DFT results

PBE+D3(BJ) gives 1T-TiSe2 (P-3m1) an atomic volume of 20 Å^3/atom. Experimentally, TiSe2 (P-3m1) has a volume of 21.80 Å³/atom (diffraction).

MACE-MPA-0 (machine-learned potential) predicts that Sr2TiMnO6 (P4/mmm, #123) has an atomic volume of 12 Å^3/atom.